Computed values

GaIn$_4$P$_4$As (I$\bar{4}$m2) was studied in r2SCAN meta-GGA, where its hole effective mass (harmonic mean over directions) equals 0.155 m_0.

Within SOGGA, Na$_5$H$_4$Cl (Immm) is found to have a calculated lowest direct band-gap energy E$_{dir}$ of 3.644 eV.

Within PET-OMAD-S (machine-learned potential), KBeP (P63/mmc) is found to have a lowest zone-center optical phonon frequency (negative if imaginary) of 93.18 cm⁻¹, an orientation-averaged phonon thermal conductivity at room temperature of 12.69 W/(m·K), a phonon thermal conductivity κ$_{ph}$ in the plane normal to c at room temperature of 17.00 W/(m·K), a lattice thermal conductivity in the c direction at room temperature of 4.058 W/(m·K) and a mean phonon thermal conductivity κ$_{ph}$ at room temperature, excluding phonon-isotope scattering of 12.77 W/(m·K).

YGa2AlN4 (I-4) was studied in DFT-LDA, where its cell volume per atom equals 12.3 Å3/atom.

Within GFN1-xTB (tight binding), Al$_3$PAs$_2$ (Pmm2) is found to have a lowest zone-center optical phonon frequency (negative if imaginary) of 55.14 cm⁻¹.

ZnAu$_5$Sr (I$\bar{4}$m2) was studied in PET-OMat-S (machine-learned potential), where its modulus of rigidity (Hill average) equals 18.34 GPa, its modulus of elasticity (Hill average) equals 51.56 GPa, its C11 equals 109.0 GPa, its C12 equals 94.91 GPa, its C13 equals 65.19 GPa and its C33 equals 156.3 GPa.

Within r2SCAN+D3(BJ), TiAg$_2$BeSe$_4$ (I$\bar{4}$2m) (remark: doubtful) is found to have an average ε$_∞$ of 8.502 and an isotropically averaged refractive index n(λ → ∞) of 2.916.

Within GGA-PBEsol, CuRh$_2$Nb (Fm$\bar{3}$m) is found to have a lowest zone-center optical phonon frequency (negative if imaginary) of 179.3 cm⁻¹.

In experiments on unstrained NbCrSr2O6 (Fm-3m), the band gap is 2.36 eV (diffuse reflectance). Within BEEF-vdW, NbCrSr$_2$O$_6$ (C2/m) (+3% [010] uniaxial strain) (remark: not the ground state) is found to have a calculated band gap E$_g$ of 0.89 eV.

Within r2SCAN+D4, Na$_2$HOBr (P2$_1$/m) is found to have a calculated band gap E$_g$ of 4.34 eV.

Within BLYP, AuIr$_2$Y$_3$ (P4/mmm) is found to have a cell volume per atom of 22.0 Å3/atom.

C3Si7 (Imm2) was studied in DFT-LDA, where its D(E) averaged from about 0.2 eV below to about 0.2 eV above E$_F$ equals 0.165 states/eV per atom.

HgSrSi (P6$_3$/mmc) (+1.6% [0001] uniaxial strain) was studied in r2SCAN meta-GGA, where its cell volume per atom equals 26.5 Å3/atom.

As measured, ZnS (P63mc) has a band gap of 3.91 eV (2H, 2 K, gap at Gamma). Within HSE06 hybrid DFT, wurtzite ZnS (P63mc) is found to have a calculated lowest direct band-gap energy E$_{dir}$ of 3.454 eV.

HfPbGe2O8 (C2/m) (on the lattice of HfSnGe2O8) was studied in r2SCAN meta-GGA, where its calculated band gap E$_g$ equals 2.02 eV.

GaInCr$_2$O$_6$ (Pm) was studied in r2SCAN meta-GGA (remark: doubtful: the cells may differ in a second way, such as a distortion that only some of them made, so their differences needn't come from the stated change), where its cell volume per atom equals 10.8 Å3/atom.

Ba2ZrTaO6 (Fm-3m) was studied in mBEEF, where its cell volume per atom equals 14.3 Å3/atom.

PbAu (P2$_1$/m) was studied in WC, where its D(E) averaged from about 0.2 eV below to about 0.2 eV above E$_F$ equals 0.411 states/eV per atom.

Within optB88-vdW, RuTa (Pmmn) (same cell size and shape as MoRu) is found to have a D(E) averaged from about 0.4 eV below to about 0.4 eV above E$_F$ of 1.066 states/eV per atom.

Ca$_4$NBiTe (Cmcm) was studied in DFT-LDA, where its cell volume per atom equals 25.0 Å3/atom.

Within optB88-vdW, AuPSe$_4$ (P$\bar{1}$) is found to have a cell volume per atom of 29.3 Å3/atom.

Within EAM (force field), AuFe$_4$Zr (F$\bar{4}$3m) (biaxial ε$_∥$ = -1.5%, (001) plane) is found to have an energy difference ΔE with respect to the unstrained lattice of 5.800 meV per atom and a direction-averaged in-plane stress σ$_{ip}$ (positive for tension) of -4.673 GPa.

Within SG4, Sc2ZnSi2 (P4/mbm) is found to have a cell volume per atom of 16.8 Å3/atom.

Within AM05, Zr$_3$Mg (Pm$\bar{3}$m) (remark: doubtful) is found to have an average Fermi velocity of 2.063 10⁵ m/s.